| Compound | Symmetry | System | Functional | Remark | Result | measured |
|---|---|---|---|---|---|---|
| PdAu2Sn3 | R-3c | - | r²SCAN | - | D(E) averaged from about 0.4 eV below to about 0.4 eV above E_F 0.345 states/eV per atom | - |
| ScHf2NbO8 | I-4 | V_O^{0} defect (3-fold site), 24-atom cell | DSH | - | calculated maximum bandgap in the neighbourhood of the Fermi energy 2.610 eV; calculated E_LUMO − E_HOMO 2.589 eV; net spin magnetisation per cell 2 μB; largest on-site spin moment 0.573 μB | - |
| LiNbO3-type ZnSnO3 | R3c | P substituting for Zn, 1 in 8 | HSE | doubtful: it includes the strain energy of another functional's geometry | substitution energy E_sub 3.54 eV | - |
| WSi2C3 | Imm2 | (010) face, 4.8 Å film | BLYP | - | work function φ 5.04 eV | - |
| CaRuO3 | R-3c | - | SevenNet-l3i5 (machine-learned potential) | - | V/N 11.9 Å³/atom | CaRuO3 (Pnma): volume 11.29 Å³/atom (diffraction) |
| Ba3LaO4 | C2/m | - | GGA-PBEsol | - | D(E) averaged from about 0.4 eV below to about 0.4 eV above E_F 0.231 states/eV per atom | - |
| Mn10FeOs | P1 | - | GGA-PBEsol | doubtful: the reference from which the result counts may be unsound | E_f -0.04 eV atom⁻¹ | - |
| SrBi2O6 | P-31m | Ru_Bi defect, 1 in 6 | r²SCAN | - | net spin magnetisation per cell 3 μB | - |
| Ta4Ga2N | Pbam | (100) face, 10.8 Å film | r²SCAN | - | work function φ 4.40 eV | - |
| In4Al3P7 | R3m | V_Al^{0} defect (site 2 of 3), 42-atom cell, from the pure elements | SevenNet-l3i5 (machine-learned potential) | doubtful: a label or description may not fit the structure that was computed | E_form 3.03 eV | - |
| Hf2TaS4Se2 | C2/m | freestanding sheet, 4 layers | rVV10 | - | calculated electronic band gap 0.00 eV | - |
| MnB2 | P6/mmm | V_B^{0} defect, 24-atom cell, Mn-rich | GGA-PBEsol | - | E_form 0.12 eV | - |
| Mo3WSe4S4 | Cm | - | GW (G0W0@r2SCAN) | - | calculated electronic band gap 1.29 eV | - |
| Mg4Au3Bi | R-3m | - | vdW-DF2 | - | D(E) averaged from about 0.4 eV below to about 0.4 eV above E_F 0.287 states/eV per atom | - |
| CsNa2Bi | R-3m | V_Bi^{0} defect, 32-atom cell | r2SCAN+rVV10 | doubtful | net spin magnetisation per cell 0.926 μB | - |
| Au3In4Sn2 | I-4m2 | V_Au^{0} defect (next to 4 In and 4 Sn), 45-atom cell | HSE | - | D(E) averaged from about 0.4 eV below to about 0.4 eV above E_F 0.327 states/eV per atom | - |
| Pt9InSn2 | P4/mmm | Al_Pt defect (site 3 of 4), 1 in 36 | HSE | - | D(E) averaged from about 0.4 eV below to about 0.4 eV above E_F 0.260 states/eV per atom | - |
| Ru3Ga2Al | - | (010)-oriented film, about 13 Å thick ({110} on the underlying cubic axes), with Si for the outermost Ga | HSE | - | calculated electronic band gap 0.00 eV | - |
| CsPrS2 | R-3m | (11-20) face, 4.2 Å film | GGA-PBEsol | - | net spin moment 0.50 μB per atom | - |
| La2PdCuGe2 | P-6m2 | (11-20) face, 4.3 Å film | r²SCAN | - | work function φ 3.79 eV | - |
| ZrIrP | P-62m | - | GGA-PBEsol | - | E_f -1.19 eV atom⁻¹ | - |
| ScOI | - | S_O defect (site 2 of 2) in a sheet, 1 in 8 | HISS | - | calculated maximum bandgap in the neighbourhood of the Fermi energy 3.457 eV; calculated E_LUMO − E_HOMO 3.457 eV | - |
| KAgCdS2 | P2/c | neutral K vacancy, 30-atom cell | HSE | - | calculated maximum bandgap in the neighbourhood of the Fermi energy 2.921 eV; calculated E_LUMO − E_HOMO 0.000 eV | undoped KAgCdS2 (alloy, P-3m1): band gap 1.92 eV (diffuse reflectance) |
| Hf2VSe6 | R-3 | - | r2SCAN+D3(BJ)+SOC | - | D(E) averaged from about 0.4 eV below to about 0.4 eV above E_F 0.449 states/eV per atom; largest on-site spin moment 1.556 μB; magnitude of the largest atomic orbital magnetic moment 0.015 μB | - |